Calculated properties

compound, space group, system, theory, remark, result, lab value
orthorhombic Fe₃Co₂Ni, Cmmm, -2% biaxial strain in the (001) plane, DFT-PBE, -, length of lattice vector a 3.822 Å; b 11.48 Å; length of lattice vector c 3.119 Å; calculated density 8.351 g/cm³; mean NN distance 2.456 Å; smallest first-neighbour distance of iron 2.446 Å, -
tetragonal TiTa₂N₃, I4/mmm, -, DFT-PBEsol, without LO-TO splitting, highest optical phonon frequency at Γ 647 1/cm, -
monoclinic ordered Sc₀.₈₇₅Al₀.₁₂₅N, C2/m, -, MACE-MPA-0 (machine-learned potential), -, Hill shear modulus 154.0 GPa; Young's modulus (Voigt–Reuss–Hill average) 369.7 GPa, -
hexagonal Zr₃Al₃C₅, P6₃/mmc, -, DFT-PBEsol, -, D(E) averaged from about 0.4 eV below to about 0.4 eV above E_F 0.094 states/eV per atom, -
tetragonal CaPd₂As₂, I4/mmm, on the lattice of BaPd2As2, rSCAN, -, D(E) averaged from about 0.2 eV below to about 0.2 eV above E_F 0.419 states/eV per atom, -
orthorhombic SnSi₂O₆, C222, -, PBE0@PBE, -, theoretical E_g 5.92 eV, -
tetragonal ordered Ge₀.₂₅Si₀.₇₅O₂, P4̄m2, -, PBE+D3(BJ), -, theoretical E_g 4.77 eV, -
rhombohedral ordered Cd₀.₅Zn₀.₅S, R3m, -, DFT-r2SCAN, -, lowest q = 0 optical phonon frequency ν_opt (minus sign if imaginary) 34.15 1/cm, -
tetragonal CsO2, I4/mmm, at 2 GPa, DFT (LDA), without LO-TO splitting, highest optical phonon frequency at Γ 1214 1/cm, "CsO2 (I4/mmm) at ambient pressure: highest zone-centre phonon 1134 cm⁻¹ (powder, 295 K, Raman)"
InGa3S4, P3m1, -, DFT-PBEsol, doubtful: it includes the strain energy of another functional's geometry, ΔE_f -0.61 eV per atom, -
ZnS, P63mc, +1.6% biaxial strain in the (0001) plane, HSE06@PBE, -, theoretical E_g 3.20 eV, unstrained ZnS (β (cubic)): band gap 3.6 eV (direct)
trigonal CdHg₂STe₂, P3m1, -, MACE-MPA-0 (machine-learned potential), without LO-TO splitting, highest optical phonon frequency at Γ 231 1/cm, -